DFT (PBEsol) predicts that WMoGeSi3 (Amm2) has a mean atomic volume of 13.7 Å^3/atom.

vdW-DF-C09 predicts that hexagonal TaSSe (P6₃mc) has a mean atomic volume of 19.9 Å^3/atom.

RPBE+D3 predicts that In6As2PSb3 (P31m) has a mean atomic volume of 32.1 Å^3/atom.

DFT (PBEsol) predicts that AlP (Cmc21) has a mean atomic volume of 20.5 Å^3/atom.

Measurements on In2O3 (R-3c) find a volume of 12.61 Å³/atom (diffraction). SevenNet-0 (machine-learned potential) gives monoclinic In₂O₃ (P2₁/m) a mean atomic volume of 12.6 Å^3/atom.

DFT (PBE) predicts that monoclinic TaW₂NbC₃ (Cm) has a mean atomic volume of 11.9 Å^3/atom.

optB88-vdW gives MoReS4 (Cm) a mean atomic volume of 18.2 Å^3/atom.

As measured, CeO2 (Fm-3m) has a volume of 13.18 Å³/atom (298 K, diffraction). r2SCAN meta-GGA predicts that ceria (CeO₂) (Fm3̄m) has a mean atomic volume of 13.4 Å^3/atom.